Simulation summary

According to r2SCAN meta-GGA, Na₃YF₆ [Fm3̄m] has an average electron effective mass of 0.61 m_0.
According to PW91, In₂AlP₃ [I4̄m2] (lattice parameters set to In₂AlAs₃ values) has an average electron effective mass of 0.04 m_0.
According to r2SCAN meta-GGA, SiGe [P6₃/mmc] has a cell volume per atom of 17.8 Å³ per atom.
At the DFT (PBE) level, CaPd2As2 [I4/mmm] (+3% biaxial strain in the (001) plane) shows a cell volume per atom of 20.2 Å³ per atom.
According to r2SCAN meta-GGA, a two-dimensional (2D) nanosheet of NbSSe has a density of electronic states g(E) within roughly 0.2 eV on either side of the Fermi level of 0.921 states/eV per atom.
At the optB86b-vdW+U level, BaSrHf₂O₆ [Fm3̄m] (remark: doubtful) shows a m_h* (harmonic average over directions) of 1.207 m_0.
According to DFT (PBE), InAl3N4 [P3m1] (at 6 GPa) has a calculated electronic band gap of 1.48 eV.
At the DFT-LDA level, Mn₂RhCoGe₂ [P6̄m2] shows a total magnetic moment per atom of 0.92 μ_B/atom.
At the DFT (PBEsol) level, CuPt-ordered InGaSb₂ ((0001) in-plane biaxial strain of +0.75%) shows a strain perpendicular to the (0001) plane of -0.424 %.
According to PET-MAD-S 1.6 (machine-learned potential), PbGeSi₄ [Imm2] has a cell volume per atom of 23.7 Å³ per atom.
At the DFT (PBE) level, a two-dimensional (2D) nanosheet of WTe₂ (both in-plane lattice constants changed by +0.5%) shows an electron affinity (EA) of 3.69 eV.
At the DFT (PBEsol) level, MgSiN₂ [R3m] (lattice parameters set to MgGeN₂ values) shows a calculated direct gap E_g,dir of 1.011 eV. Experiment gives MgSiN2 (Pna21) a smallest direct gap of 6.35 eV (film, optical transmittance).
At the PET-MAD-S 1.6+D3(BJ) (machine-learned potential) level, B6O [R-3m] (+0.8% uniaxial strain along [1-100]) shows a cell volume per atom of 7.2 Å³ per atom. In the lab, unstrained B6O (R-3m) shows a volume of 7.34 Å³/atom (diffraction).
According to DFT-LDA, YVSe₂Te₂ [P6̄m2] (lattice parameters set to ScVSe₂Te₂ values) has a total magnetic moment per atom of 0.20 μ_B/atom.
At the HSE06 hybrid DFT level, TiGe [F4̄3m] shows a calculated electronic band gap of 0.70 eV.
According to DFT (PBE), Sc4Ga3BN8 [Pm] has an average electron effective mass of 0.34 m_0.